DFT-PBEsol run on hexagonal LiO in P63/mmc, +1.5% biaxial strain in the (0001) plane finished: lattice constant a = 3.172 Å, lattice constant c = 7.540 Å, density = 2.318 g/cm³, mean distance to the nearest neighbour = 1.799 Å, shortest distance from O to its first shell of neighbours = 1.531 Å, longest distance from O to its first shell of neighbours = 1.531 Å; vs experiment: unstrained LiO (P63/mmc): density 2.31 g/cm³; unstrained LiO (P63/mmc): a = 3.164, c = 7.724 Å (diffraction)
DFT (LDA) run on Zn2GeSiN4 in Pc, ε_biax = -3% in the (010) plane finished: calculated band gap = 2.99 eV
DFT-PBEsol run on MoWSe4, free-standing 2D crystal, under an in-plane biaxial strain of -2.4% finished: mean distance to the nearest neighbour = 2.505 Å, height between the outermost atoms = 3.398 Å, shortest distance from Mo to its first shell of neighbours = 2.503 Å, longest distance from Mo to its first shell of neighbours = 2.506 Å
DFT-PBEsol run on TiZrLa2O7 in Cmc21, uniaxial strain ∥ [100]: -1% finished: longest distance from Ti to its first shell of neighbours = 2.318 Å, mean transverse strain = 0.386 %